With revTPSS, we obtain for C15 Cr2Nb a volume of 14 Å³/atom. Experimentally, it has a volume of 14.13 Å³/atom (diffraction). Calculations on Cd4As2Br3 in Pa-3 with r2SCAN-L yield a formation energy of -0.6 eV/atom. Calculations on galenobismutite (Bi2PbS4) with optB88-vdW, Reuss's bound, as under hydrostatic pressure yield a bulk modulus of 46 GPa. In experiments on it, the bulk modulus is 51 GPa (galenobismutite, single crystal, third-order Birch-Murnaghan fit to 20.9 GPa, X-ray diffraction under pressure). With optB88-vdW, we obtain for rutile GeO2 in P42/mnm a volume of 10 Å³/atom. Experiment gives it a volume of 9.26 Å³/atom (diffraction). With BLYP, we obtain for LiGaO2 in Pna21 (remark: of the electrons alone, at long wavelengths) a refractive index of 1.81 and a birefringence of 0.0404. When it is measured, the refractive index is 1.7702 (single crystal, at 410 nm, least principal value). With revPBE, we obtain for CaC2-type BaC2 a lattice constant a of 4.449 Å and a lattice constant c of 7.283 Å. In experiments on BaC2 (I4/mmm), a = 4.4, c = 7.06 Å (C11 type). Calculations on Fe5Tb3O12 in Ia-3d with vdW-DF-cx yield a formation energy of -2.3 eV/atom. Calculations on lacunar spinel Nb4GaS8 with r2SCAN+rVV10 yield a cohesive energy of 5.42 eV per atom. With QSGW with the vertex, we obtain for gamma-Ge3N4 (based on the r2SCAN crystal structure) a computed least direct gap of 4.15 eV. With vdW-DF3-opt2, we obtain for chalcopyrite FeCuS2 (remark: without LO-TO splitting) a highest zone-center phonon of 374 cm-1. With r²SCAN, we obtain for α-GeSe in Pnma a lattice constant a of 11.190 Å, a lattice constant b of 3.787 Å and a lattice constant c of 4.677 Å. Experiment gives it a = 10.842, b = 3.839, c = 4.395 Å (295 K, powder XRD, on the paper's own axes). With MACE-MPA-0 (a learned potential that was trained on PBE), at its own relaxed structure and not DFT's, we obtain for IrS2 in Pnma a formation energy of -0.4 eV/atom. Experiment gives it a formation enthalpy of -138 kJ/mol. With r2SCAN+D4, we obtain for FeHoO3 perovskite (remark: 4f moments left out) a spin moment of Fe of 3.79 μB. As measured, FeHoO3 (Pnma) has an ordered moment of 4.6 μB (for Fe, neutron diffraction). With rev-vdW-DF2, we obtain for hcp Tb in P63/mmc a bulk modulus of 42 GPa. When it is measured, the bulk modulus is 38.7 GPa (CRC handbook value). Calculations on VCeO4 in I41/amd with RPBE yield a magnetic moment of 0.2 μB/atom. With r2SCAN0, we obtain for GdScS3 in Pnma a lattice constant a of 7.044 Å, a lattice constant b of 9.520 Å and a lattice constant c of 6.423 Å. In the lab, it shows a = 7.036, b = 9.457, c = 6.383 Å (diffraction, on the paper's own axes).